compound	symmetry	theory	volume [Å³ per atom]	experimental value
Tl3Mg2PaSe6	C2/m	r2SCAN+rVV10	26.7	-
Ag3 Rb1 S4 Zr1	P-43m, #215	r2SCAN+rVV10	27.8	-
F5 Ta1	P21/c, #14	r2SCAN+rVV10	13.8	F5 Ta1 (C2/m): volume 14.23 Å³/atom (diffraction)
Au1 Ba1 K1 S2	P2/c, #13	r2SCAN+rVV10	29.3	-
Cl6 Li2 U1	P-31m, #162	r2SCAN+U	23.7	-
Sc4Ir2In5	P2/m	DFT (r2SCAN)	21.1	-
Cl6 Cs4 Hg1	P4/mnc, #128	r2SCAN+rVV10	34.7	-
Ag2 La1 Mg1	R-3m, #166	DFT (r2SCAN)	24.1	-
Ag2UO2(SeO3)2	P21/c	DFT (r2SCAN)	15.7	-
Co1 Ru1 Y4	C2/c, #15	DFT (r2SCAN)	24.7	-
TlSrScBr6	P-31c	r2SCAN+rVV10	35.4	-
Ga1 Ho1	Cmcm, #63	DFT (r2SCAN)	23.3	-